When GeSiCSn [P3m1, No. 156] is calculated with r2SCAN+rVV10+SOC (remark: doubtful: it includes the strain energy of another functional's geometry), the energy of formation is 0.49 eV per atom.
Measurements on unstrained FeVO4 (P-1) find an ordered moment of 4.51 μB (for Fe, the largest of three sites, along the ellipse's major axis, at 2 K, by neutron diffraction). We ran r2SCAN on the iron vanadium oxide FeVO₄ [Cmcm, No. 63] (+1.5% shear strain between [001] and [010]) (remark: not the ground state) and found that its largest spin moment on one atom is 4.128 μB, its energy relative to the unstrained cell is 0.572 meV/atom and its shear stress is 1.039 GPa.